With BEEF-vdW, we obtain for CdI2-type silicon disulfide [P-3m1] (-1% [11-20] uniaxial strain) a volume of 19.5 Å³/atom. Experimentally, unstrained SiS2 (I-42d) has a volume of 21.34 Å³/atom (diffraction).

Calculations on intermetallic Mg$_2$Sr [I4$_1$/amd] with r2SCAN yield a volume of 31.3 Å³/atom. As measured, Mg2Sr (P63/mmc) has a volume of 31.40 Å³/atom (diffraction).

Calculations on CsRhTe2 [R-3m] with HSE06 yield a volume of 30.6 Å³/atom.

With r2SCAN, we obtain for the calcium zinc bromide CaZnBr$_2$ [R-3m] (remark: doubtful: two programs disagree under PBEsol) a volume of 37.3 Å³/atom.

Calculations on Ta$_3$NbSb$_4$O$_4$ [P1] with WC yield a volume of 17.6 Å³/atom.

With HSE06, we obtain for the potassium tin hydride K$_2$SnH$_6$ [P-3m1] a volume of 14.6 Å³/atom.

With HSE06, we obtain for the cadmium scandium selenide CdScSe$_2$ [R-3m] a volume of 23.2 Å³/atom.

Calculations on intermetallic Ti$_2$PtPd$_3$ [Pmm2] with optB88-vdW (remark: doubtful: it relaxed to a cell whose proportions differ from the given one's by over 8%) yield a volume of 15.5 Å³/atom.

Calculations on HgSc4As4S [R3m] with HSE06 yield a volume of 28.0 Å³/atom.

With HSE06, we obtain for intermetallic YCu$_3$Al$_2$ [Cmmm] a volume of 16.0 Å³/atom.

With r2SCAN, we obtain for CdHg2SeTe2 [P3m1] a volume of 33.4 Å³/atom.

With WC, we obtain for the rubidium lanthanum oxide RbLaO$_2$ [R-3m] a volume of 19.4 Å³/atom. In experiments on it, the volume is 19.82 Å³/atom (diffraction).

With PET-OMat-S (machine-learned potential), we obtain for intermetallic Sc$_4$HfCd [P4/mmm] a volume of 23.4 Å³/atom.

With r2SCAN+rVV10, we obtain for intermetallic Nb$_8$NiRu$_3$ [C2/m] a volume of 16.3 Å³/atom.

With SevenNet-l3i5 (machine-learned potential), we obtain for AgScGeO4 [I-4] a volume of 17.0 Å³/atom.

Calculations on MoPt [Pmma] (-1.6% biaxial strain in the (010) plane) with r2SCAN+SOC yield a volume of 14.8 Å³/atom.

Calculations on Cd5HgS4Se2 [P3m1] with Stillinger-Weber (force field) yield a volume of 25.8 Å³/atom.

With HISS, we obtain for intermetallic Hf$_2$Mn$_3$Ga [R-3m] ((0001)-plane biaxial strain: +1%) a volume of 14.8 Å³/atom.

Calculations on PbSiO$_3$ (lead metasilicate) [Pm-3m] ((001)-plane biaxial strain: -4.5%) with LDA yield a volume of 9.5 Å³/atom. In experiments on unstrained PbSiO3 (P2/c), the volume is 14.93 Å³/atom (diffraction).

With r2SCAN+D3(BJ), we obtain for TaNS [R-3m] a volume of 15.4 Å³/atom.

With PET-OMat-S (machine-learned potential), we obtain for Nb2ZnC [P63/mmc] (+2% biaxial strain in the (10-10) plane) a volume of 15.2 Å³/atom.

Calculations on the sodium silver zirconium sulfide NaAg$_3$ZrS$_4$ [P-43m] with r2SCAN+rVV10 yield a volume of 24.8 Å³/atom.

Calculations on intermetallic CuCd [Pnma] with SevenNet-0 (machine-learned potential) yield a volume of 16.5 Å³/atom.

With PET-MAD-S 1.6 (machine-learned potential), we obtain for intermetallic NbRuCu [I4mm] a volume of 14.5 Å³/atom.